Simulation summary

Formula & Space group & Case & Functional & Remark & Calculated direct gap E$_g$,dir [eV] & measured \\
\hline
Zn$_4$SSe$_2$Te & P3m1 & (11$\bar{2}$0) surface plane, 6.0 Å thick layer & HSE06@PBE & - & 3.073 & - \\
LaCuNCl & R3m & - & PBEsol & - & 2.134 & - \\
BaAg$_2$TiSe$_4$ & I222 & - & PBEsol & doubtful: the gap is so narrow that the bands may be crossed or inverted & 0.031 & - \\
β-Ga$_2$O$_3$ & C2/m & (1 0 0) surface plane, 12.1 Å thick layer & HSE06@PBE & - & 3.653 & bulk Ga2O3 (β, C2/m): smallest direct gap 4.9 eV (ARPES) \\
rhombohedral Bi$_2$Se$_3$ & R$\bar{3}$m & sheet, 3L & PBE+D3 & - & 0.396 & Bi2Se3 (tetradymite-type, 6 quintuple layers, R-3m): optical gap 0.5 eV (few layers, film, 6 layers, optical absorption) \\
tetragonal WO$_3$ & P4/ncc & (1 0 0) surface plane, 13.2 Å thick layer & PBEsol & - & 1.090 & bulk WO3 (P21/c): smallest direct gap 3.5 eV (direct optical gap, photoelectrochemical) \\
NaSnN & P6$_3$mc & (11$\bar{2}$0) surface plane, 8.3 Å thick layer & HSE06@PBE & - & 1.201 & - \\
WRuO$_4$ & P$\bar{4}$2$_1$m & - & PBE & doubtful: the gap is so narrow that the bands may be crossed or inverted & 0.126 & - \\
CdInAlO$_4$ & R3m & (11$\bar{2}$0) surface plane, 6.7 Å thick layer & HSE06 & - & 2.682 & - \\
Sr$_3$AlN$_3$ & P6$_3$/m & (0001) surface plane, 13.3 Å thick layer & HSE06@PBE & - & 1.548 & - \\
HfO$_2$ & Pca2$_1$ & - & PW91 & - & 4.466 & HfO2 (phase not stated): smallest direct gap 5.9 eV \\
cubic ZnTe & - & (1 1 0) surface plane, 15.0 Å thick layer & PBEsol & - & 1.603 & bulk ZnTe (F-43m): band gap 2.26 eV \\
CdHgZn$_3$S$_5$ & R3m & (11$\bar{2}$0) surface plane, 5.9 Å thick layer & HSE06 & - & 2.823 & - \\
wurtzite BeO & P63mc & (11-20) surface, 10.8 Å film & HSE06@PBE & - & 7.649 & bulk BeO (wurtzite, P63mc): band gap 10.6 eV \\
SiO$_2$ & Pna2$_1$ & - & PBE & - & 5.607 & SiO2 (P42/mnm): optical gap 8.75 eV (single crystal, 290 K, optical absorption threshold) \\
SnSSe & Cm & - & PBE+D3(BJ) & - & 0.707 & - \\
wurtzite GaAs & - & (11$\bar{2}$0) surface plane, 10.0 Å thick layer & HSE06 & - & 2.129 & bulk GaAs (F-43m): band gap 1.43 eV (bulk) \\
zinc-blende Si$_{0.5}$Ge$_{0.5}$ & - & (1 1 0) surface plane, slab thickness 11.7 Å, H-passivated & LDA & - & 0.890 & - \\
ordered In$_{0.5}$Al$_{0.5}$P & Pmn2$_1$ & (1 0 0) surface plane, 6.0 Å thick layer & PBE & - & 1.432 & In0.5Al0.5P (zincblende random alloy, F-43m): smallest direct gap 2.6 eV (film, low-temperature optical absorption) \\
Cd$_3$S$_2$Se & Imm2 & (0 1 0) surface plane, 12.6 Å thick layer & optB86b-vdW & - & 1.197 & - \\
Sb$_2$S$_3$ & C2/m & sheet, 2L & PBE+D3(BJ) & - & 1.039 & bulk Sb2S3 (Pnma): smallest direct gap 1.72 eV (single crystal, optical absorption) \\
ZrSnS$_4$ & - & (110) film, approx. thickness: 8 Å, orientation: {100} (parent cubic basis), substitution: Se for outermost S & HSE06@PBE & - & 1.675 & - \\
InGaN2 & Pmc21 & (010) surface, 5.9 Å film & HSE06@PBE & - & 1.735 & In0.5Ga0.5N (alloy, wurtzite, P63mc): band gap 1.75 eV (film, 295 K, optical absorption) \\
3C-GaP & - & (1 1 0) surface plane, 9.6 Å thick layer & LAK & - & 2.177 & bulk GaP (F-43m): smallest direct gap 2.88 eV (0 K) \\